First-principles data

formula & symmetry & case & method & remark & result & lab value \\
\hline
Al₃GaO₆ & No. 8 & under +3.6% shear between [100] and [010] & DFT-PBEsol & - & average nearest-neighbor distance 1.817 Å; minimum distance from Al to its nearest neighbors 1.775 Å; maximum first-shell Al–neighbour separation r_max 2.033 Å & - \\
CuGaS2 & R3m & - & PET-OMat-S (machine-learned potential) & - & energy relative to the I4̄2d phase 173.2 meV/atom & - \\
Heusler FeNi₂Si & - & - & MACE-MPA-0 (machine-learned potential) & - & lowest zone-center optical phonon frequency (negative if imaginary) 175.0 cm-1 & - \\
Sr2Ag5Zn5 & P6mm & +0.5% biaxial strain in the (0001) plane & DFT-PBE & - & lattice parameter along the a axis 5.767 Å; unit-cell parameter c 8.702 Å; ρ_calc 6.900 g cm⁻³; average nearest-neighbor distance 2.788 Å; minimum distance from Sr to its nearest neighbors 3.330 Å; maximum first-shell Sr–neighbour separation r_max 3.670 Å & - \\
In₂Cu₃Ni₃ & No. 166 & - & DFT-PBEsol & - & mean density of states in a window of roughly ±0.2 eV centred on EF 0.568 states/eV per atom & - \\
Mg₄S₃Te & No. 156 & - & DFT-PBEsol & - & static dielectric constant ε0 7.5 & - \\
MgCo6Si6 & P6/mmm & - & DFT-PBEsol & - & ρ_calc 6.032 g cm⁻³; average nearest-neighbor distance 2.338 Å; lattice parameter along the a axis 4.846 Å; unit-cell parameter c 7.398 Å; average distance from the Si site to its first coordination shell 2.390 Å & - \\
2H-WSe₂ & - & biaxially strained by -1% in the (0001) plane & GLLB-SC & - & electron effective mass m* 0.43 m_0 & - \\
defect chalcopyrite HgGa2S4 & I-4 & - & DFT-PBE & - & ΔEf -0.56 eV/atom & - \\
NiCoGeSi & No. 47 & external pressure of 6 GPa & DFT-PBE & - & calculated Eg 0.00 eV & - \\
Zn₂VSc & No. 123 & ↑↓↑↓ spin stacking of (100) planes & DFT (LDA) & - & mean density of states in a window of roughly ±0.4 eV centred on EF 0.989 states/eV per atom; largest local spin magnetic moment μ_spin 0.000 Bohr magnetons & - \\
SnSi₃Ge₄ & No. 215 & biaxially strained by -2.25% in the (111) plane & r2SCAN+rVV10 & - & calculated Eg 0.26 eV & - \\
CrHfN₂ & No. 187 & - & DFT-PBE & doubtful: it includes the strain energy of another functional's geometry & ΔEf -0.74 eV/atom & - \\
B2 ZrRu & - & - & DFT-PBE & - & V/N 17.5 Å3/atom & volume 17.16 Å³/atom (diffraction) \\
Cs₂Rb₂PCl & No. 166 & - & PET-OMat-S (machine-learned potential) & - & incompressibility 9 GPa & - \\
PtSTe & P-6m2 & - & PBE+D3(BJ) & - & ρ_calc 9.583 g cm⁻³; average nearest-neighbor distance 2.594 Å; lattice parameter along the a axis 3.589 Å; unit-cell parameter c 11.02 Å; average Pt-site bond length (6 nearest neighbors) 2.594 Å & - \\
Si₃C₂Ge & No. 156 & - & PET-OMat-S (machine-learned potential) & - & V/N 13.2 Å3/atom & - \\
ZnSe & No. 136 & - & PET-OMat-S (machine-learned potential) & - & elastic modulus C44 20.52 GPa; ν_VRH 0.333; polycrystalline longitudinal sound velocity 4.010 km/s; polycrystalline transverse sound velocity 2.007 km/s; elastic-constant Debye temperature TD 229.7 K & ZnSe (F-43m): longitudinal speed of sound 4.58 km/s, transverse speed of sound 2.46 km/s; ZnSe (sphalerite, F-43m): Poisson's ratio 0.28 (CVD material); ZnSe (zincblende, F-43m): Debye temperature 271 K (calorimetric, low-temperature limit) \\
CuPtTi₂ & No. 123 & - & DFT (LDA) & - & calculated Eg 0.00 eV & - \\
ReMoS₄ & No. 187 & - & rev-vdW-DF2 & - & mean density of states in a window of roughly ±0.2 eV centred on EF 0.628 states/eV per atom & - \\
Pb₈SSe₇ & No. 38 & uniaxial ε_[100] = +2%, ε⊥ = 0 & rev-vdW-DF2 & - & calculated Eg 0.35 eV & - \\
Pt₃Ti₃GeSi₂ & No. 189 & - & DFT-PBEsol & - & lattice parameter along the a axis 6.401 Å; unit-cell parameter c 3.789 Å; ρ_calc 10.60 g cm⁻³; average nearest-neighbor distance 2.493 Å & - \\
Mn₂SbPSe₆ & - & ultrathin sheet & DFT (r2SCAN) & not the ground state & net magnetic moment μ 0.80 Bohr magnetons per atom & - \\
RuHfSr₂O₆ & No. 127 & biaxially strained by -1% in the (001) plane & PET-MAD-S 1.6 (machine-learned potential) & - & V/N 12.6 Å3/atom & - \\
TiHfN & No. 65 & uniaxial ε_[100] = -1.5%, ε⊥ = 0 & optB88-vdW & - & mean density of states in a window of roughly ±0.2 eV centred on EF 0.457 states/eV per atom; strain energy 3.590 meV/atom; tension-positive uniaxial stress -5.658 GPa & - \\
As₂ScB₃N₆ & No. 156 & external pressure of 8 GPa & DFT (LDA) & - & calculated Eg 0.00 eV & - \\
TaBiLaKO₆ & No. 99 & - & DFT-PBE & - & electron effective mass m* 0.38 m_0 & - \\
In₂CuAgSe₄ & No. 82 & - & MACE-MPA-0+D3(BJ) (machine-learned potential) & - & ΔEf -0.40 eV/atom & - \\
HfSi₂O₆ & No. 21 & biaxially strained by -0.8% in the (100) plane & DFT-PBE & doubtful & reciprocal of the direction-averaged inverse hole effective mass 2.316 m_0 & - \\
Hg₆S₂Se₃Te & No. 156 & same cell size and shape as Cd₆S₂Se₃Te & DFT (LDA) & - & elastic modulus C44 10.95 GPa; ν_VRH 0.406; polycrystalline longitudinal sound velocity 3.126 km/s; polycrystalline transverse sound velocity 1.244 km/s; elastic-constant Debye temperature TD 140.1 K & - \\
delta-TaN & Fm-3m & - & DFT-PBE & - & ΔEf -0.84 eV/atom & TaN (phase not stated): formation enthalpy -250.8 kJ/mol (298.15 K) \\
L10 TiGa & P4/mmm & +1.2% biaxial strain in the (001) plane & PET-MAD-S 1.6 (machine-learned potential) & - & strain energy 2.556 meV/atom; mean in-plane normal stress in the tension-positive convention 2.182 GPa & - \\